Measurements on BN (P63mc) find a Debye temperature of 1460 K (w-BN (wurtzite)). w-BN [P63mc] was studied in revPBE+D3(BJ), where its Debye temperature derived from elastic moduli equals 1936 K. Within GGA-PBEsol, Mg5S4Se [Cm] is found to have a calculated energy gap of 2.85 eV. monoclinic ordered Ge$_{0.5}$Si$_{0.5}$O$_2$ [No. 5] (ε$_{biax}$ = +1.5% in the (001) plane) was studied in GGA-PBE (remark: doubtful), where its reciprocal of the direction-averaged inverse hole effective mass equals 3.572 m₀. Experiment gives unstrained Ru2Si3 (high-temperature, P-4c2) a band gap of 0.44 eV (thermal gap). tetragonal Ru$_2$Si$_3$ [No. 116] (under uniaxial strain of -4.5% in the [001] direction, other dimensions fixed) was studied in HSE06@PBE, where its calculated minimum direct band gap equals 0.669 eV. Within GGA-PBE, LaYAl2O6 [R32] (remark: doubtful) is found to have a reciprocal of the direction-averaged inverse hole effective mass of 1.006 m₀. Within PBE+U, rhombohedral Pb$_3$Mn$_2$O$_6$ [No. 167] is found to have a volume of 14.4 A^3/atom. tetragonal KIn$_2$CSb [No. 99] was studied in PET-OMat-S (machine-learned potential), where its K$_0$ equals 24 GPa. Sr2CuB2O6 [R-3m] (at 12 GPa) was studied in GGA-PBE, where its density of electronic states g(E) within roughly 0.4 eV on either side of the Fermi level equals 0.193 states/eV per atom, its spin polarization around the Fermi energy equals -83.08 % and its largest atomic spin magnetic moment equals 0.675 μB. Measurements on CsCdBr3 (Pm-3m) find a volume of 30.28 Å³/atom (diffraction). Within GGA-PBEsol, cubic perovskite CsCdBr$_3$ is found to have a volume of 32.8 A^3/atom. Within SCAN, FeNiB [Ima2] (at 16 GPa) is found to have a density of electronic states g(E) within roughly 0.2 eV on either side of the Fermi level of 0.519 states/eV per atom, a spin polarization around the Fermi energy of -54.36 % and a largest atomic spin magnetic moment of 2.358 μB. When FeAs (orthorhombic MnP-type, Pnma) is measured, the ordered moment is 0.5 μB (powder, for Fe, 12 K, neutron diffraction). FeAs [P63/mmc] was studied in LDA (remark: not the ground state), where its density of electronic states g(E) within roughly 0.2 eV on either side of the Fermi level equals 1.038 states/eV per atom, its Fermi velocity averaged over the Fermi surface equals 2.706 10⁵ m/s, its largest atomic spin magnetic moment equals 0.000 μB and its spin polarization around the Fermi energy equals -34.74 %. monoclinic ordered Hf$_{0.6}$Ti$_{0.4}$N [No. 12] (ε$_{biax}$ = +0.75% in the (100) plane) was studied in GGA-PBE, where its lattice parameter along the a axis equals 10.38 angstrom, its b-axis length equals 3.173 angstrom, its length of lattice vector c equals 7.755 angstrom, its ρ$_{calc}$ equals 10.49 g cm⁻³, its average nearest-neighbor distance ⟨d$_{NN}$⟩ equals 2.188 angstrom and its shortest Hf nearest-neighbour distance equals 2.215 angstrom.